Simulation summary

compound; symmetry; system; theory; remark; result; experiment
Cu₈W₃MoTc₄O₂₄; #148; -; r²SCAN+U; -; magnetic moment 0.00 μB/atom; -
Cr₂SiOSe₄; #160; -; r²SCAN+rVV10; -; "density 4.56 g/cm³; energy above competing phases 51 meV/atom; cohesive energy 4.38 eV/atom; states at Fermi level 0.02 per eV per atom"; -
SbB2O3F3; P-1; -; diffusion Monte Carlo on cohesion (with LDA's fixed nodes, against r²SCAN+rVV10); -; correction by diffusion Monte Carlo to the cohesive energy -0.10 eV per atom; -
beryllium cobalt aluminum oxide (BeCoAlO₄); #62; -; r²SCAN+U; -; volume 8.1 Å³/atom; -
potassium thulium silver oxide (KTmAgO₂); #160; -; r2SCAN meta-GGA; -; volume 18.2 Å³/atom; -
ZrO₂ (zirconium dioxide); #60; -; r2SCAN meta-GGA; -; volume 12.4 Å³/atom; ZrO2 (P21/c): volume 11.74 Å³/atom (diffraction)
zinc iron indium oxide (ZnFeInO₄); #160; -; r²SCAN+U; -; magnetic moment 0.00 μB/atom; -
Cu2AuO3; C2; -; r2SCAN meta-GGA; -; formation energy -0.52 eV/atom; -
Cr₄Sb₂P₃; #31; -; r²SCAN+rVV10; -; "density 5.90 g/cm³; energy above competing phases 64 meV/atom; cohesive energy 3.83 eV/atom; states at Fermi level 0.16 per eV per atom"; -
MnPdGa; P63/mmc; (10-12) surface; r2SCAN meta-GGA; -; work function 4.46 eV; -
cesium barium telluride (Cs₂BaTe₂); #72; -; r²SCAN+rVV10; -; "density 3.91 g/cm³; energy above competing phases 147 meV/atom; cohesive energy 3.21 eV/atom"; -
Ni2HfZrS6; I41md; -; r²SCAN+rVV10; -; volume 19.6 Å³/atom; -
lanthanum yttrium silicide (La₃Y₂Si₅); #15; -; r2SCAN meta-GGA; -; volume 24.4 Å³/atom; -
magnesium manganese telluride (MgMn₃Te₆); #163; -; r2SCAN meta-GGA; -; "largest atomic moment 4.11 μB; magnetisation 0.47 T; size of the spin polarisation at Fermi level 92 %; lead of parallel spins over the best other order 54 meV per magnetic atom"; -
Li2AgF6; P21/c; -; r2SCAN meta-GGA; the magnetic order is undecided; magnetic moment 0.11 μB/atom; -
Mn-In-Al compound Mn₃InAl₅; #38; -; r2SCAN meta-GGA; -; "largest atomic moment 3.79 μB; magnetisation 0.11 T; size of the spin polarisation at Fermi level 15 %; lead of parallel spins over the best other order -29 meV per magnetic atom"; -
FeNi₄SbTe₂; #7; -; r2SCAN meta-GGA; -; formation energy -0.12 eV/atom; -
Rb₃S₂F; #167; -; r²SCAN+rVV10; -; volume 28.4 Å³/atom; -
Cu-Sn compound Cu₃Sn; #51; -; DFT (PBEsol); -; volume 14.2 Å³/atom; Cu3Sn (Cmcm): volume 14.29 Å³/atom (293 K, diffraction)
Pd-Be compound PdBe; #198; (221) slab; r2SCAN meta-GGA; -; surface energy 1.78 J/m2; -
ruthenium oxide (Ru₁₅O₃₂); #69; -; r2SCAN meta-GGA; -; formation energy -1.14 eV/atom; -
barium platinum oxide (BaPt₂O₅); #15; -; r2SCAN meta-GGA; -; magnetic moment 0.00 μB/atom; -
strontium technetium oxide (Sr₃Tc₄O₁₂); #229; -; r2SCAN meta-GGA; -; formation energy -2.23 eV/atom; -
Al₂(N₃)₃N; #166; -; derived from G0W0 from HSE06; -; widening of HSE06's gap by G0W0 2.29 eV; -
PdHgSn; F-43m; -; HSE06 hybrid DFT; -; computed band gap 0.00 eV; -
yttrium molybdenum nitride (YMo₄N₅); #57; -; r2SCAN meta-GGA; -; formation energy -0.69 eV/atom; -
YGa4N5; Pmn21; -; r2SCAN meta-GGA; -; "density 5.96 g/cm³; energy above competing phases 83 meV/atom; cohesive energy 4.77 eV/atom"; -
V-Ru-Pt compound V₅Ru₂Pt₃; #11; -; r2SCAN meta-GGA; -; computed band gap 0.00 eV; -
MgGa₂GeO₆; #2; -; r2SCAN meta-GGA; -; volume 10.5 Å³/atom; -
Y2Co3Ru; R-3m; (02-21) surface; r2SCAN meta-GGA; -; work function 3.20 eV; -
(11̄0)-oriented HgSiSF₆ surface; #2; -; r2SCAN meta-GGA; may be polar; surface energy 0.19 J/m2; -
La5P3Te; R3m; -; HSE06 hybrid DFT; -; formation energy -1.63 eV/atom; -